We ran HSE06@PBE on Bi3SbTe6 (Cm) and found that its calculated smallest direct gap is 0.431 eV.
When a two-dimensional (2D) nanosheet of HfSnS3Se (Cm) (layer count 2) is calculated with vdW-DF-cx (remark: doubtful: the gap is so narrow that the bands may be crossed or inverted), the calculated smallest direct gap is 0.758 eV.
We ran LDA on a (100)-oriented surface of KNa2AsO4 (I-42m) (8.6 Å slab) and found that its calculated smallest direct gap is 3.108 eV.
We ran PBE0@PBE on a two-dimensional (2D) nanosheet of BiSbTe3 (R3m) (layer count 3) and found that its calculated smallest direct gap is 0.965 eV.
We ran HSE06@PBE on cubic BN and found that its calculated smallest direct gap is 10.62 eV. Experimentally, BN (hexagonal (layered), P63/mmc) has a smallest direct gap of 6.42 eV (film, 300 K, photocurrent excitation spectroscopy).
When a (11-20)-oriented surface of lead tin telluride (Pb4SnTe5) (R-3m) (9.1 Å slab) is calculated with HSE06, the calculated smallest direct gap is 1.333 eV. Measurements on Pb0.8Sn0.2Te (alloy, Fm-3m) find a band gap of 0.21 eV (300 K, p-type, near-surface region, from extrapolation of capacitance curve, electrolyte capacitance-voltage).
When a (100)-oriented surface of LaZnSbO (P4/nmm) (6.3 Å slab) is calculated with PBEsol (remark: doubtful: the gap is so narrow that the bands may be crossed or inverted), the calculated smallest direct gap is 0.273 eV.
We ran HSE06 on a (11-20)-oriented surface of GeSi3 (P3m1) (hydrogen-terminated film, 5.8 Å thick) and found that its calculated smallest direct gap is 3.197 eV.
We ran HSEsol on mercury cadmium selenide (HgCdSe2) (P3m1) and found that its calculated smallest direct gap is 0.395 eV.
When a (010)-oriented surface of Al2CO (Ima2) (7.8 Å slab) is calculated with HSE06, the calculated smallest direct gap is 1.498 eV.
We ran PBE+D3(BJ) on a two-dimensional (2D) nanosheet of tungsten molybdenum sulfide (W2MoS6) (Cm) (layer count 3) (remark: doubtful) and found that its calculated smallest direct gap is 1.451 eV.
We ran WC on a (100)-oriented surface of BiPO4 (Cmcm) (10.5 Å slab) and found that its calculated smallest direct gap is 3.240 eV.
When bismuth sulfide (BiS2) (C2/m) is calculated with PBE0@PBE, the calculated smallest direct gap is 2.424 eV.
We ran HSE03 on a (010)-oriented film of scandium indium aluminum nitride (Sc2In3AlN6) (around 10 Å in thickness, indices relative to the ordered structure's axes) and found that its calculated smallest direct gap is 1.060 eV.
When a (100)-oriented surface of HfSiO4 (I-4m2) (5.6 Å slab) is calculated with PBE, the calculated smallest direct gap is 3.518 eV.
We ran PBE0@PBE on a two-dimensional (2D) nanosheet of hafnium zirconium selenide (HfZrSe4) (C2/m) (1 monolayer) and found that its calculated smallest direct gap is 1.910 eV.
When a (11-20)-oriented surface of potassium thallium bromide (KTlBr2) (P-3m1) (9.0 Å slab) is calculated with HSE06@PBE, the calculated smallest direct gap is 4.056 eV.
We ran revPBE on a (100)-oriented surface of rutile SnO2 (9.5 Å slab) and found that its calculated smallest direct gap is 1.708 eV. Measurements on bulk SnO2 (P42/mnm) find a band gap of 3.6 eV (300 K, optical).
When BiSbN2F2 (C2/c) is calculated with r²SCAN+D3(BJ)+SOC, the calculated smallest direct gap is 2.140 eV.
When the (0001) surface of SiSn (R-3m) (6.9 Å film, hydrogen-capped) is calculated with HSE06@PBE, the calculated smallest direct gap is 1.361 eV.
We ran MS2 on the (010) surface of Si3Ge2Sn (Imm2) (8.1 Å film, hydrogen-capped) and found that its calculated smallest direct gap is 1.231 eV.
When the (100) surface of HfTiO4 (I-4m2) (5.9 Å film) is calculated with LDA+U, the calculated smallest direct gap is 3.055 eV.
We ran HSE06@PBE on a two-dimensional (2D) nanosheet of tin bismuth niobium oxide (Sn2BiNbO6) (R3) (1 monolayer) and found that its calculated smallest direct gap is 4.155 eV.
When a two-dimensional (2D) nanosheet of CdP2SnS6 (R-3) (layer count 2) is calculated with rev-vdW-DF2, the calculated smallest direct gap is 1.719 eV.
When a (110)-oriented surface of antifluorite K2O (9.0 Å slab) is calculated with HSE06, the calculated smallest direct gap is 1.994 eV.
When a (11-20)-oriented surface of bismuth antimonide (BiSb3) (R3m) (6.6 Å slab) is calculated with PBEsol (remark: doubtful: the gap is so narrow that the bands may be crossed or inverted), the calculated smallest direct gap is 0.226 eV.
We ran HSEsol on chalcopyrite CuGaSe2 (I-42d) and found that its calculated smallest direct gap is 1.018 eV. In experiments on it, the band gap is 1.7 eV (experimental value quoted from Samanta).
We ran AM05 on the (11-20) surface of GaAl4P4As (R3m) (5.8 Å film) and found that its calculated smallest direct gap is 0.391 eV.
When indium bromide (InBr) (Cmcm) is calculated with LDA, the calculated smallest direct gap is 1.146 eV. In the lab, it shows a smallest direct gap of 2.33 eV (2 K, polarised reflection).
When a (11-20)-oriented surface of GeSiCSn (R3m) (7.5 Å slab) is calculated with PBE, the calculated smallest direct gap is 0.287 eV.
When gallium aluminum antimonide (GaAl2Sb3) (P3m1) is calculated with GLLB-SC, the calculated smallest direct gap is 0.802 eV.
When low quartz (SiO2) is calculated with HSE06, the calculated smallest direct gap is 7.876 eV. When SiO2 (P42/mnm) is measured, the optical gap is 8.75 eV (single crystal, 290 K, optical absorption threshold).